Calculated properties

According to DFT-PBEsol, berlinite (AlPO4) [P3121] (+1.6% biaxial strain in the (0001) plane, other dimensions held) has a mean distance to the closest neighbouring atom of 1.570 Å, a shortest bond length from Al to its first coordination sphere of 1.745 Å and a longest Al–neighbour distance in the first coordination sphere of 1.748 Å.
At the PET-OMat-S (machine-learned potential) level, CoPb2TeO6 [Fm-3m] (remark: not the ground state) shows a V/N of 13 Å³ per atom. Experimentally, CoPb2TeO6 (Fm-3m) has a volume of 12.82 Å³/atom (diffraction).
According to DFT-r2SCAN, In4Al2B2Sb3As5 [Amm2] (+1.12% [100]/[010] shear strain) (remark: doubtful: the gap is so narrow that the bands may be crossed or inverted) has a calculated electronic band gap of 0.1 eV.
At the DFT-PBE level, PbH4 [Cmcm] shows a DOS near E_F (about ±0.2 eV) of 0.147 states/eV per atom.
According to DFT-r2SCAN, Si [Pm-3m] has a V/N of 16 Å³ per atom. In the lab, Si (Fd-3m) shows a volume of 20.02 Å³/atom (300 K, diffraction).
At the PET-OMat-S+D3(BJ) (machine-learned potential) level, In5P2As3 [C2] shows an elastic Debye temperature θ_D of 254.8 K.
At the DFT-r2SCAN level, NiCuAl2 [P4/mmm] shows a V/N of 12 Å³ per atom.
According to GFN1-xTB (tight binding), SnSi3C4 [P-43m] (+1% (111) biaxial strain) has a V/N of 12 Å³ per atom.
According to DFT-PBEsol, α-LiAlO2 (-0.75% (0001) biaxial strain) has a calculated E_g^dir of 6.638 eV.
At the DFT-PBE level, CuCo [P-3m1] (constrained to the RhCo lattice) shows a mean distance to the closest neighbouring atom of 2.546 Å and a mean Cu-site bond distance (CN = 12) of 2.651 Å.
According to optB88-vdW, Cd3SSeTe [Imm2] has an average electron effective mass of 0.06 m0.
At the HSE06@PBE level, BeIBr [Ima2] shows a calculated E_g^dir of 5.471 eV.
According to r2SCAN+D3(BJ)-ATM, LaSc2BiO6 [R3] has a compression modulus of 130 GPa.
At the AM05 level, HfZrNbN3 [P3m1] (+1.5% (0001) biaxial strain) shows a DOS near E_F (about ±0.2 eV) of 0.355 states/eV per atom.
According to DFT (LDA), LaMn4Al8 [I4/mmm] has a DOS near E_F (about ±0.4 eV) of 0.652 states/eV per atom, a spin polarization ratio near the Fermi energy of -26.69 % and a largest local magnetic moment (spin contribution) of 2.461 Bohr magnetons.
At the PW91 level, Cs5RbBr6 [P2/m] (uniaxial strain ∥ [100]: -1.6%) shows an average electron effective mass of 0.33 m0.
According to DFT-PBEsol, In2Ga5P7 [R3m] (+1.5% uniaxial strain along [1-100]) has a lattice constant a of 3.970 Å, a c lattice constant of 67.50 Å, a volumetric mass density of 4.342 g cm⁻³, a mean distance to the closest neighbouring atom of 2.376 Å, a shortest bond length from In to its first coordination sphere of 2.479 Å and a longest In–neighbour distance in the first coordination sphere of 2.538 Å.
At the DFT (LDA) level, tetragonal BaTiO3 shows a V/N of 12 Å³ per atom. In experiments on BaTiO3 (P4mm), the volume is 12.86 Å³/atom (diffraction).
At the HSE06@PBE level, SiGeN2O [Cc] (uniaxial strain ∥ [100]: +2%) shows a calculated E_g^dir of 4.994 eV.
At the SCAN level, InGa3Al2N6 [Cm] (remark: doubtful) shows a hole effective mass (harmonic mean over directions) of 0.687 m0.
According to DFT (LDA), a freestanding sheet of V2S3Se has a calculated electronic band gap of 0.0 eV.
According to DFT-PBEsol, Cs2PbSe3 [C2/m] (P = 1.5 GPa) has an average electron effective mass of 0.60 m0.
According to rev-vdW-DF2, PtPdSi [F-43m] has a DOS near E_F (about ±0.2 eV) of 0.469 states/eV per atom and a Fermi-surface average of v_F of 6.240 10⁵ m/s.
At the DFT-r2SCAN level, TaTiRu2Co2 [Imm2] (-4.5% (010) biaxial strain) shows a V/N of 13 Å³ per atom.
At the DFT-PBE level, BaSrTi2O6 [Pm] (+2.25% strain along the [010] axis, no transverse cell relaxation) (remark: doubtful: the cells may differ in a second way, such as a distortion that only some of them made, so their differences needn't come from the stated change) shows a hole effective mass (harmonic mean over directions) of 1.181 m0.
According to DFT-PBEsol, GdPt2Si2 [I4/mmm] has a V/N of 17 Å³ per atom. Experimentally, GdPt2Si2 (P4/nmm) has a volume of 17.17 Å³/atom (diffraction).
According to PBE+D3(BJ), WSTe [P-3m1] (-0.75% (0001) biaxial strain) has an E_strained − E_unstrained of 1.713 meV atom⁻¹ and an average in-plane stress (tensile positive) of -1.716 GPa.
According to vdW-DF-cx, TaMo3S8 [P-6m2] (+1.5% biaxial strain in the (0001) plane) has a calculated electronic band gap of 0.0 eV.
According to DFT-PBE, hexagonal CdTe (remark: doubtful) has a static k value of 12. Experimentally, CdTe (zincblende, F-43m) has a static permittivity of 10.4.
At the PBE+D3(BJ) level, ZnCl2 [R-3m] shows a lattice constant a of 3.554 Å, a c lattice constant of 17.48 Å, a volumetric mass density of 3.550 g cm⁻³, a mean distance to the closest neighbouring atom of 2.469 Å, a shortest bond length from Zn to its first coordination sphere of 2.469 Å and a longest Zn–neighbour distance in the first coordination sphere of 2.469 Å. As measured, ZnCl2 (phase not stated) has a density of 2.9 g/cm³ (298 K).
At the PET-OMat-S (machine-learned potential) level, Sc2AlSb3 [P-6m2] shows an E_f of -0.5 eV/atom.
At the DFT-PBEsol level, Ca2VN3 [C2/c] (P = 4 GPa) shows a static k value of 16.